| Crystal | Symmetry | Case | Method | Remark | Width per band of the emission doublet of trivalent cerium at room temperature [meV] |
|---|---|---|---|---|---|
| Sr2SiS4 | P2_1/m | site: Sr1 | a calculation of Ce³⁺'s light (r²SCAN+U ΔSCF and a learned potential's force constants) | - | 230 |
| Ca3Ag2Cl8 | R-3m | - | a calculation of Ce³⁺'s light (PBEsol ΔSCF and a learned potential's force constants) | in a strongly distorted host | 215 |